Calculated properties

When the (010) TiRuSi surface [Pnma] (7.9 Å thick film) is calculated with DFT-r2SCAN, the work function is 4.61 eV.

When V$_{Pd}^{0}$ (4-fold site) in La$_2$Pd$_4$P$_3$ [C2] (36-atom supercell) is calculated with DFT-r2SCAN, the density of states within about 0.4 eV of the Fermi level is 0.265 states/eV per atom.

We ran PBEsol+DMFT on Fe$_{W}$ in D019 WIr$_3$ (substitution level 1/6) and found that its largest lasting moment of a d shell in the paramagnet is 2.672 μB and its largest instantaneous moment of a d shell is 2.869 μB.

We ran HSEsol on the (11$\bar{2}$0) CaMg$_2$AsSb surface [P3m1] (11.2 Å thick film) and found that its ionization potential is 4.74 eV.

We ran PBEsol+SOC on V$_{H}^{0}$ in Cs$_3$CoH$_6$ [Fm$\bar{3}$m] (30-atom supercell) and found that its net spin moment of the cell is 0.999 μB, its largest spin moment on one atom is 0.666 μB and its largest orbital moment on one atom, in size is 0.011 μB.

We ran HISS on the (100) surface of La5NiTe2 [Pbam] (12.1 Å film) and found that its density of states within about 0.2 eV of the Fermi level is 0.957 states/eV per atom.

When Ba3SiS5 [P-43m] is calculated with DFT-HSE06, the volume is 31.2 Å³ per atom. In the lab, Ba3SiS5 (Pnma) shows a volume of 27.44 Å³/atom (diffraction).

When the (010) SrZnSn$_2$ surface [P2$_1$/m] (9.0 Å thick film) is calculated with WC (remark: doubtful: the reference from which the result counts may be unsound), the surface energy is 0.70 J/m².

When V$_{Zn}^{0}$ in MgCdZn$_2$O$_4$ [P$\bar{4}$2m] (32-atom host supercell, chemical potentials taken from the elemental phases) is calculated with PET-OMat-S (machine-learned potential), the defect formation energy is 5.42 eV.

When the (110) RuIr$_3$ surface [P4/mmm] (7.6 Å thick film) is calculated with DFT-HSE06, the density of states within about 0.2 eV of the Fermi level is 1.024 states/eV per atom.

When C$_{N}$ in Ga$_4$Al$_2$N$_3$P$_3$ [R3] (substitution level 1/6) is calculated with DFT-r2SCAN, the substitution energy is 1.77 eV.

We ran DFT-PBEsol on Mg4SnSe5 [Imm2] and found that its energy of formation is -0.97 eV per atom.

When the (010) surface of ScPdAu4 [C2/m] (8.6 Å film) is calculated with PET-OMAD-S (machine-learned potential), the surface energy is 1.34 J/m².

We ran MACE-MPA-0+D3(BJ) (machine-learned potential) on β-silver iodide [P6$_3$mc] and found that its volume is 34.5 Å³ per atom. In experiments on it, the volume is 34.03 Å³/atom (diffraction).

We ran DFT (LDA) on SrMg$_2$SnSi [I4mm] and found that its energy of formation is -0.44 eV per atom.

We ran DFT-r2SCAN on LuPd2Si2 [I4/mmm] and found that its density of states within about 0.4 eV of the Fermi level is 0.449 states/eV per atom.

We ran r²SCAN+D3(BJ) on an atomically thin sheet of SnAsSe$_3$ [P6$_3$mc] (layer count 2) and found that its cleavage energy is 0.36 J/m².

When Hg$_{Cd}$ (site 3 of 3) in MgCd$_3$Zn$_4$O$_8$ [Pm] (substitution level 1/6) is calculated with r²SCAN+SOC (remark: doubtful: it includes the strain energy of another functional's geometry), the substitution energy is 1.90 eV.

We ran DFT-PBEsol on the (001) NiVO$_4$ surface [C2/m] (18.0 Å thick film) (remark: doubtful) and found that its surface energy is 0.48 J/m².

We ran DFT-r2SCAN on the (110) surface of AgCu3 [P4/mmm] (5.7 Å film) and found that its work function is 4.56 eV.

We ran AM05 on Pt$_{Co}$ in MgLaCoAl$_2$ [P4/mmm] (substitution level 1/8) and found that its density of states within about 0.4 eV of the Fermi level is 0.436 states/eV per atom.

When SrYLuF$_8$ [C2] is calculated with DFT-r2SCAN (remark: doubtful), the hole mass (harmonic mean over directions) is 4.976 m_e.

We ran SevenNet-0 (machine-learned potential) on Nb$_6$MoMn [Cmmm] and found that its energy of formation is -0.07 eV per atom.

When the (001) AgCu$_3$In surface [P$\bar{1}$] (12.1 Å thick film) is calculated with PET-OMat-S (machine-learned potential), the surface energy is 0.85 J/m².